[GGA-PBEsol] Cr in Im-3m: bulk modulus = 284 GPa; vs measured: bulk modulus = 160 GPa (298 K)
[GGA-PBEsol] t-ZrO2, 5 GPa (remark: without LO-TO splitting): top optical phonon = 664 cm-1; vs measured: ZrO2 (tetragonal, P42/nmc) at ambient pressure: highest zone-centre phonon = 648 cm⁻¹ (powder, Raman spectroscopy)